[PBEsol+DMFT] MnTe [F-43m, No. 216]: largest lasting moment of a d shell in the paramagnet = 4.248 μB, largest instantaneous moment of a d shell = 4.306 μB
[LDA] cubic perovskite RuSrO3: density of states within about 0.2 eV of the Fermi level = 0.826 states/eV per atom, spin polarisation near the Fermi level = 12.65 %, largest spin moment on one atom = 0.661 μB; vs lab value: RuSrO3 (Pnma): ordered moment 1.4 μB (for Ru, neutron powder diffraction)